Task: estimate the HSE result for substitutional Pt on the Pd site (Pt_Pd) (next to 3 Ga, 4 Pd, 3 Sc and 1 Zr) in ScZrPd4Ga2 [P-6m2, No. 187] (1 in every 16 substituted).
Answer: ΔE_sub -0.5 eV

Q: What does HSE give for Mg3ZnV2O8 [R-3m, No. 166] (remark: doubtful: the run may have ended in a false, metastable or unconverged electronic or spin state)?
A: The calculated band-gap energy is 0.0 eV.

Q: What does r2SCAN+D3(BJ)-ATM give for ScZn2SbO6 [R3, No. 146]?
A: The calculated largest spacing between adjacent energy levels near the Fermi level is 3.388 eV and the calculated energy separation between the highest filled and lowest empty states is 3.388 eV.

Q: What does optB86b-vdW give for pentavanadium octasulfide [C2/m, No. 12]?
A: The near-Fermi-level density of states (DOS, window half-width ≈ 0.4 eV) is 0.673 states/eV per atom, the spin polarization around the Fermi energy is 18.30 % and the highest spin magnetic moment among all atomic sites is 1.436 μ_B.
Measurements on it find an ordered moment of 1.5 μB (for V, neutron diffraction).

Q: What does optB88-vdW give for TiPt3Te8 [P-3m1]?
A: The near-Fermi-level density of states (DOS, window half-width ≈ 0.4 eV) is 0.519 states/eV per atom.

Task: estimate the r²SCAN result for the (100) surface of La3IrPt2 [C2/m, No. 12] (d_slab = 20.6 Å).
Answer: surface energy per unit area 1.0 J m⁻²

Q: What does r²SCAN give for Fr4Zn2Cd2Sb3As [Imm2]?
A: The incompressibility is 24 GPa.

Q: What does HSE give for CaZn4Ge3 [P4/mmm, No. 123]?
A: The near-Fermi-level density of states (DOS, window half-width ≈ 0.4 eV) is 0.142 states/eV per atom.

Task: estimate the optB88-vdW result for the (11-20) surface of TlCdCrCl6 [P312, No. 149] (d_slab = 9.7 Å).
Answer: net magnetic moment μ 0.3 Bohr magnetons per atom

Q: What does r²SCAN give for In2Ga5AlP8 [P3m1]?
A: The lattice constant a is 3.923 Å and the c lattice constant is 25.97 Å.

Task: estimate the GGA-PBEsol result for the (11-20) surface of IrRh2CoAl4 [R-3m, No. 166] (d_slab = 4.2 Å).
Answer: workfunction 4.9 eV

Task: estimate the HSE result for a thin (11-20)-oriented layer of LaFe2Si (~8 Å thick, indexed on the ordered crystal's axes, outermost Fe replaced by Os).
Answer: calculated band-gap energy 0.0 eV

Q: What does rev-vdW-DF2 give for a 2D sheet of InSiTe3 [P-31m, No. 162] (thickness of 2 layers)?
A: The electron band mass is 0.28 mₑ.

Task: estimate the HSE03 result for Ni2CuAl3 [P4/mmm, No. 123].
Answer: near-Fermi-level density of states (DOS, window half-width ≈ 0.2 eV) 0.249 states/eV per atom

Task: estimate the HSE result for a neutral missing O atom (v_O) (next to 1 Hf and 2 Zn) in Zn4HfSnO8 [P2/m, No. 10] (28-atom host supercell).
Answer: calculated largest spacing between adjacent energy levels near the Fermi level 1.878 eV and calculated energy separation between the highest filled and lowest empty states 1.878 eV

Task: estimate the HSE result for KSrSb [P63/mmc].
Answer: calculated minimum direct band gap 1.071 eV and direction-averaged hole mass mh (harmonic mean) 0.179 mₑ

Task: estimate the MACE-MPA-0+D3(BJ) (machine-learned potential) result for MgCd3Te3Se [R3m, No. 160].
Answer: vt (polycrystal) 1.465 km/s and Debye temperature ΘD from the average sound velocity 153.6 K

Task: estimate the r²SCAN result for substitutional Al on the Fe site (Al_Fe) in MnFePt2Ni4 [C2/m, No. 12] (1 in every 4 substituted).
Answer: lattice constant a 5.416 Å, unit-cell parameter b 5.415 Å, c lattice constant 7.328 Å, average distance from the dopant site to its 12 nearest neighbors 2.576 Å and change in average atomic volume -0.057 %

Q: What does HSE give for the (110) surface of Zr4CoAg [P4/mmm, No. 123] (d_slab = 4.5 Å) (remark: doubtful: the cells may be in different spin or electronic states, so their differences needn't come from the stated change)?
A: The net magnetic moment μ is 0.1 Bohr magnetons per atom.

Task: estimate the r2SCAN+rVV10 result for P substituting for O (next to 3 Ga and 1 Ni) in NiGa2O4 [Imma] (1 in 16) (remark: not the ground state).
Answer: ΔE_sub 6.2 eV

Task: estimate the SCAN result for Sc2Zr6SO [Fm-3m, No. 225] (remark: doubtful: it includes the strain energy of another functional's geometry).
Answer: ΔE_mix vs. Pm-3m ScZr3O and Pm-3m ScZr3S -59.15 meV per atom

Q: What does HSE give for ScRhCoSi2 [I-4m2] (remark: doubtful: it includes the strain energy of another functional's geometry)?
A: The heat of formation is -0.9 eV atom⁻¹.

Q: What does SevenNet-0 (machine-learned potential) give for the (100) surface of HfGe2BiO8 [I-4m2] (10.2 Å film)?
A: The surface energy per unit area is 0.5 J m⁻².

Task: estimate the DFT-LDA result for substitutional Ga on the Si site (Ga_Si) in La5Si2Sb [Fmmm, No. 69] (1 in every 8 substituted).
Answer: near-Fermi-level density of states (DOS, window half-width ≈ 0.4 eV) 1.127 states/eV per atom

Task: estimate the GGA-PBEsol result for the (11-20) surface of CaCu2As2 [P-3m1, No. 164] (d_slab = 6.0 Å).
Answer: near-Fermi-level density of states (DOS, window half-width ≈ 0.2 eV) 0.761 states/eV per atom

Q: What does r²SCAN give for substitutional Nb on the vanadium site (Nb_V) in VSiSb [P4/nmm, No. 129] (1 in every 8 substituted)?
A: The near-Fermi-level density of states (DOS, window half-width ≈ 0.4 eV) is 0.244 states/eV per atom.

Task: estimate the PET-MAD-S 1.6 (machine-learned potential) result for the (110) surface of Au4Cu [I4/mmm, No. 139] (d_slab = 8.1 Å).
Answer: surface energy per unit area 1.2 J m⁻²
In experiments on Cu0.2Au0.8 (alloy), the mean surface energy is 1.14 J/m² (1123 K).

Task: estimate the r2SCAN+rVV10 result for the (110) surface of CrTiZrN3 [I4mm, No. 107] (d_slab = 6.5 Å) (remark: doubtful: it includes the strain energy of another functional's geometry).
Answer: surface energy per unit area 1.5 J m⁻²

Q: What does r²SCAN give for a neutral missing Ag atom (v_Ag) (next to 7 Ag, 2 Au and 2 Sn) in Au3Ag7Sn [P3m1, No. 156] (33-atom host supercell)?
A: The near-Fermi-level density of states (DOS, window half-width ≈ 0.4 eV) is 0.279 states/eV per atom.

Task: estimate the WC result for the (100) surface of BaScSi [P4/nmm, No. 129] (d_slab = 4.8 Å) (remark: doubtful: it includes the strain energy of another functional's geometry).
Answer: surface energy per unit area 0.8 J m⁻²

Q: What does r²SCAN give for Co2B [I4/mcm]?
A: The ρ_calc is 8.285 g/cm^3, the mean nearest-neighbour distance is 2.117 Å, the lattice constant a is 4.921 Å, the c lattice constant is 4.260 Å and the mean Co–neighbor distance (15 nearest neighbors) is 2.453 Å.
In experiments on Co2B (I4/mcm), the density is 8.05 g/cm³ (tetragonal) and a = 5.014, c = 4.219 Å (Guinier powder XRD).

Q: What does r²SCAN give for Pt5Cu7 [Cmmm, No. 65]?
A: The volume per atom is 13 Å³/atom.